First-principles data

PBEsol run on matlockite (PbFCl) finished: calculated E_g = 3.28 eV; vs measured: band gap = 5.2 eV (single crystal, reflection spectroscopy)